Calculated properties

Calculations on CaIrSn [P4/nmm] (+1.5% biaxial strain in the (001) plane) with optB86b-vdW yield a density of states N(E) averaged over approximately EF ± 0.2 eV of 0.522 states/eV per atom. With WC, we obtain for L12 Mn3Ge [Pm-3m] a density of states N(E) averaged over approximately EF ± 0.2 eV of 1.187 states/eV per atom, a mean Fermi velocity ⟨vF⟩ of 1.362 10⁵ m/s, a spin polarization near the Fermi level of -52.77 % and a largest atomic spin magnetic moment of 2.331 Bohr magnetons. In the lab, it shows an ordered moment of 0.87 μB (powder, for Mn, saturation magnetisation per Mn). Calculations on La2ZnGa [Pmm2] with SOGGA yield a density of states N(E) averaged over approximately EF ± 0.2 eV of 0.787 states/eV per atom and a mean Fermi velocity ⟨vF⟩ of 2.859 10⁵ m/s. With DFT-PBEsol, we obtain for HfZr3Cu2 [P4mm] a density of states N(E) averaged over approximately EF ± 0.2 eV of 0.584 states/eV per atom, a polycrystalline shear modulus in the Voigt-Reuss-Hill approximation of 51.39 GPa, a Hill Young's modulus EH of 135.2 GPa, a single-crystal elastic constant C11 of 194.0 GPa, a single-crystal elastic constant C12 of 72.67 GPa and a single-crystal elastic constant C13 of 100.4 GPa. Calculations on WSn2S5Te [P3m1] with rVV10 yield a density of states N(E) averaged over approximately EF ± 0.2 eV of 0.235 states/eV per atom. Calculations on LiAgZn2 [Fm-3m] with DFT (LDA) yield a density of states N(E) averaged over approximately EF ± 0.2 eV of 0.260 states/eV per atom and a mean Fermi velocity ⟨vF⟩ of 12.34 10⁵ m/s. With BEEF-vdW, we obtain for Ir5LiAl4 [P4/mmm] (same cell size and shape as Ir5ZnAl4) a density of states N(E) averaged over approximately EF ± 0.2 eV of 0.271 states/eV per atom. With DFT (LDA), we obtain for ZnAl3 [P-6m2] a density of states N(E) averaged over approximately EF ± 0.2 eV of 0.412 states/eV per atom and a mean Fermi velocity ⟨vF⟩ of 10.61 10⁵ m/s. With WC, we obtain for W2GaC [R3m] a density of states N(E) averaged over approximately EF ± 0.2 eV of 0.625 states/eV per atom and a mean Fermi velocity ⟨vF⟩ of 4.361 10⁵ m/s. With OFR2, we obtain for NbSi [Cmcm] a density of states N(E) averaged over approximately EF ± 0.2 eV of 0.547 states/eV per atom and a mean Fermi velocity ⟨vF⟩ of 5.116 10⁵ m/s. Calculations on Hf3Ru2Pd [P4/mmm] with r2SCAN+rVV10 yield a density of states N(E) averaged over approximately EF ± 0.2 eV of 0.561 states/eV per atom. Calculations on A15 V3Ge [Pm-3n] (+2.4% uniaxial strain along [110], other dimensions held) with HISS yield a density of states N(E) averaged over approximately EF ± 0.2 eV of 0.742 states/eV per atom, a strain energy Es of 7.101 meV atom⁻¹ and a uniaxial normal stress (compression negative) of 7.406 GPa. With DFT (r2SCAN), we obtain for CoPt2Ni [P2/m] (+2.4% isotropic strain within the (001) plane) a density of states N(E) averaged over approximately EF ± 0.2 eV of 0.537 states/eV per atom, a mean Fermi velocity ⟨vF⟩ of 4.950 10⁵ m/s, a spin polarization near the Fermi level of -35.86 %, a largest atomic spin magnetic moment of 2.132 Bohr magnetons, a strain energy Es of 19.53 meV atom⁻¹ and an average in-plane stress (tensile positive) of 9.230 GPa. Calculations on TaW3B4 [Pmm2] with LAK yield a density of states N(E) averaged over approximately EF ± 0.2 eV of 0.336 states/eV per atom. Calculations on Cd2AuZn3 [R-3m] with DFT-PBEsol yield a density of states N(E) averaged over approximately EF ± 0.2 eV of 0.247 states/eV per atom, a direction-averaged ωp of 6.780 eV, a free-carrier plasma energy in the ab plane of 7.201 eV, an ωp ∥ c of 5.848 eV, a product of resistivity and electron mean free path, averaged over directions of 13.23 10⁻¹⁶ Ω m² and a resistivity–mean free path product in the basal plane of 12.02 10⁻¹⁶ Ω m². With WC, we obtain for BaNbNiAs2 [I-4m2] a density of states N(E) averaged over approximately EF ± 0.2 eV of 0.805 states/eV per atom.